{"compound": "SiGe", "space_group": "R3m", "system": "+0.5% biaxial strain in the (0001) plane", "method": "PET-MAD-S 1.6 (machine-learned potential)", "remark": "without LO-TO splitting", "highest-frequency Γ mode without LO–TO splitting [cm⁻¹]": 457, "experimental value": "Si0.5Ge0.5 (diamond-type random alloy, Fd-3m): highest zone-centre phonon = 490 cm⁻¹ (film, 300 K, Raman scattering)"}
{"compound": "indium monoselenide", "system": "2D slab, both in-plane lattice constants changed by +0.75%", "method": "PBE+D3(BJ)+SOC", "CBM effective mass [mₑ]": 0.18}